Simulation summary

compound; space group; system; experimental value; method; remark; result
Fe2SbPSe6; -; free-standing 2D crystal, in-plane ε_xx = ε_yy = +6%; -; DFT (LDA); doubtful; vacuum work function 4.9 eV
InAlSb2; I-42d; +3% biaxial strain in the (001) plane, other dimensions held; -; DFT-PBEsol; -; lowest Γ-point phonon frequency excluding acoustic modes (imaginary reported as negative) 49.64 cm⁻¹
Hf3CN2; #65; -; -; DFT-r2SCAN; -; V/N 12 Å^3/atom
GeSi2O6; C222; -1.6% uniaxial strain along [100]; -; DFT (LDA); -; calculated direct band gap 4.285 eV
Tl3PBr6; #225; under an applied pressure of 1.5 GPa; -; DFT-PBE; -; "cell length a 11.04 Å; crystal density 5.551 g/cm^3; average nearest-neighbor distance ⟨d_NN⟩ 2.860 Å; minimum distance from Br to its nearest neighbors 2.544 Å; distance from bromine to the furthest atom in its first coordination sphere 2.544 Å; dilatation ΔV/V -6.883 %"
ZrGeO4; P21/c; -; ZrGeO4 (I41/a): volume 10.41 Å³/atom (diffraction); MACE-MPA-0+D3(BJ) (machine-learned potential); -; V/N 11 Å^3/atom
GeBi2Se2Te2; #160; -; -; DFT-PBEsol; -; E_f -0.1 eV per atom
ordered GaTe0.25Se0.75; #156; uniaxial strain ε = -2.4% along [11-20]; -; PBE+D3(BJ); -; "cell length a 3.850 Å; c-axis lattice parameter 16.19 Å; crystal density 5.218 g/cm^3; average nearest-neighbor distance ⟨d_NN⟩ 2.484 Å; minimum distance from Ga to its nearest neighbors 2.443 Å; distance from gallium to the furthest atom in its first coordination sphere 2.618 Å"
ZnCdSi; #69; at the lattice parameters of CuCdSi; -; DFT-PBEsol; -; "average nearest-neighbor distance ⟨d_NN⟩ 2.552 Å; ⟨d⟩ from the Zn site to its 10 NNs 2.637 Å"
SnSe; -; free-standing 2D crystal, at the lattice parameters of GeSe; -; DFT-HSE06; -; ionization potential 4.4 eV
AgCuAl2; #44; at the lattice parameters of NiCuAl2; -; DFT-PBEsol; -; calculated bandgap energy 0.0 eV
AlTaO4; #13; under an applied pressure of 5 GPa; -; mBJ; -; calculated bandgap energy 4.9 eV
AgNiAl3; #156; -; -; SevenNet-0 (machine-learned potential); -; "Hill shear modulus 25.88 GPa; Hill-averaged Young's modulus 72.07 GPa; C11 151.5 GPa; C12 104.9 GPa; C13 87.01 GPa; C33 145.1 GPa"
SrSc2HfO6; #123; -; -; DFT-PBE; -; E_f -2.8 eV per atom
AgPtCu6; #187; -; -; DFT-PBE; -; calculated bandgap energy 0.0 eV
VGe2; #181; at the lattice parameters of VSi2; -; PW91; -; density of states within about 0.2 eV of the Fermi energy 0.580 states/eV per atom
Te; #12; -; -; revPBE; doubtful; density of states within about 0.2 eV of the Fermi energy 0.264 states/eV per atom
Sr2HfSnO6; #12; -; -; DFT-r2SCAN; -; "cell length a 9.943 Å; unit cell dimension b 5.755 Å; c-axis lattice parameter 5.781 Å; crystal density 7.008 g/cm^3; average nearest-neighbor distance ⟨d_NN⟩ 2.151 Å; lattice parameter β (conventional cell) 125.5 deg"
ordered Ba0.5Sr0.5TaO3; #38; -; -; SevenNet-0 (machine-learned potential); without LO-TO splitting; ω_max(Γ) 451 cm⁻¹
tetragonal AgI; #129; (001) in-plane biaxial strain of +3%; unstrained AgI (cubic): band gap 2.8 eV; r2SCAN0; -; calculated bandgap energy 3.2 eV
spinel ZnSc2O4; -; -; -; DFT (LDA); doubtful: it includes the strain energy of another functional's geometry; E_f -3.3 eV per atom
Li7VO6; #146; -; -; PET-OMat-S (machine-learned potential); -; "Hill shear modulus 54.60 GPa; Hill-averaged Young's modulus 137.2 GPa; C11 160.4 GPa; C12 63.77 GPa; C13 58.91 GPa; C33 162.2 GPa"
NaMgNdHg; #216; -; -; DFT-PBE; not the ground state; "density of states within about 0.2 eV of the Fermi energy 2.134 states/eV per atom; ⟨v_F⟩ 1.406 10⁵ m/s; spin polarisation near the Fermi level 53.96 %; maximum site-projected spin moment 3.518 Bohr magnetons"
AgH4AsO4; P2/m; -; -; HSE06@PBE; -; calculated direct band gap 3.087 eV
pyrite-type PtBi2; #205; -; -; DFT-PBEsol; -; bulk modulus K 96 GPa
GeSe; -; free-standing 2D crystal, in-plane ε_xx = ε_yy = -1.5%; -; HSE06@PBE; -; ionization potential 4.1 eV
CuI; P4/nmm; -2% uniaxial strain along [110]; -; PBE+D3(BJ); -; "strain energy E_s 0.090 meV/atom; uniaxial stress (tension positive) -0.062 GPa"
RbLuSe2; #166; uniaxial strain ε = +3% along [0001]; -; DFT-HSE06; -; calculated direct band gap 3.191 eV
SnPdTe2S2; P2/m; -; -; DFT-r2SCAN; -; "crystal density 6.031 g/cm^3; average nearest-neighbor distance ⟨d_NN⟩ 2.606 Å; cell length a 5.822 Å; unit cell dimension b 3.823 Å; c-axis lattice parameter 6.735 Å; lattice parameter β (conventional cell) 90.89 deg"
Ti4CoAlN2; #187; uniaxial strain ε = -3% along [0001]; -; DFT-r2SCAN; -; avg. transverse strain ε_T 0.755 %
L10 NiZn; -; -; -; LAK; -; E_f -0.2 eV per atom
CdBiO2Cl; P21/m; -1% uniaxial strain along [001]; -; PBE+D3(BJ); -; effective mass of electrons 0.66 mₑ